DFT results

tetragonal Sc$_5$Ag$_4$Al [P4/mmm, #123] by DFT (r2SCAN) => calculated band gap E$_g$ 0.00 eV
tetragonal TiRu$_2$Al [P4/mmm, #123] by PET-OMat-S (machine-learned potential) => average volume per atom 14.1 A^3/atom
monoclinic Hf$_3$Se$_4$Te$_2$ [C2/m, #12] by PET-OMat-S (machine-learned potential) (remark: doubtful: it includes the strain energy of another functional's geometry) => formation energy from the elements -1.16 eV/atom
rhombohedral PbSnS$_2$ [R$\bar{3}$m, #166], neutral tin-site vacancy (VSn), vs. pure elements, 32 atoms/cell by hybrid DFT (HSE06) (remark: doubtful: it includes the strain energy of another functional's geometry) => E$_{form}$ 0.54 eV
IrRh2Co4 [C2/m] by hybrid DFT (HSE06) => net magnetization 1.55 μ_B/atom
B19 WIr by DFT (r2SCAN) => average volume per atom 14.9 A^3/atom [measured: volume 14.78 Å³/atom (diffraction)]
TaWS4 [Pmmn], neutral Ta-on-W antisite, 24-atom cell by HSE06+D3(BJ) => mean density of states in a window of roughly ±0.4 eV centred on E$_F$ 0.339 states/eV per atom
monoclinic Sb$_2$S$_3$ [P2$_1$/m, #11], 2D sheet, 3 layers thick by rVV10 => hole effective mass m$_h$* harmonically averaged over directions 0.723 mₑ
tetragonal Nb$_2$AlSb$_3$ [P$\bar{4}$m2, #115], substitutional silicon on the antimony site (SiSb) (8-fold site), 1-in-24 replacement by hybrid DFT (HSE06) => mean density of states in a window of roughly ±0.4 eV centred on E$_F$ 0.202 states/eV per atom
AlB2-type HfB2 [P6/mmm], Al substituting for Hf, 25% Al by DFT (PBEsol) => mean density of states in a window of roughly ±0.4 eV centred on E$_F$ 0.116 states/eV per atom
rhombohedral In$_4$BiSb$_3$O$_8$ [R$\bar{3}$m, #166] by DFT (r2SCAN) => average volume per atom 16.2 A^3/atom
tetragonal HfPd$_2$Au [P4/mmm, #123] by MACE-MPA-0 (machine-learned potential) => bulk elastic modulus 164 GPa
rhombohedral Mg$_4$NiCu$_2$ [R$\bar{3}$m, #166] by DFT (PBEsol) => min. optical phonon freq. at Γ (imag. as negative) 91.69 cm⁻¹
β-MoB2 [R-3m] by r²SCAN+SOC => mean density of states in a window of roughly ±0.4 eV centred on E$_F$ 0.281 states/eV per atom
Sr2TiPbO6 [P21/c], N substituting for O (site 2 of 3), 1 in 24 by AM05 (remark: doubtful: it includes the strain energy of another functional's geometry) => substitution energy E$_{sub}$ 4.76 eV
(10$\bar{1}$0) hexagonal Ca$_6$Pd$_2$Ge surface [P$\bar{6}$2m, #189], 13.4-Å-thick slab by r²SCAN+SOC (remark: doubtful: it includes the strain energy of another functional's geometry) => surface formation energy 0.58 J/m2